How well do first-principles methods describe Fe2NiGa (F-43m)?

Lattice constant a
- calculated, GGA-PBEsol: 5.666 Å
- calculated, r²SCAN: 5.721 Å
- measured: 5.796 Å (polycrystal, 298 K, X-ray diffraction)
- measured: 5.776 Å (inverse Heusler, Hg2CuTi type, XRD refinement)

Net moment
- calculated, optB88-vdW: 1.192 μB/atom
- calculated, WC: 1.177 μB/atom
- calculated, r²SCAN: 1.327 μB/atom
- calculated, GGA-PBEsol: 1.19 μB/atom
- calculated, PBEsol+SOC: 1.204 μB/atom
- calculated, HSE: 1.463 μB/atom
- calculated, r2SCAN-L: 1.246 μB/atom
- calculated, r2SCAN+rVV10: 1.314 μB/atom
- calculated, GGA-PBE: 1.222 μB/atom
- calculated, N12: 1.166 μB/atom
- calculated, TPSS: 1.211 μB/atom
- calculated, HSEsol: 1.454 μB/atom
- calculated, MS-PBEl: 1.254 μB/atom
- calculated, DFT-LDA: 1.093 μB/atom
- measured: 1.222 μB (saturation moment per atom, inverse Heusler, Hg2CuTi type, SQUID magnetometry)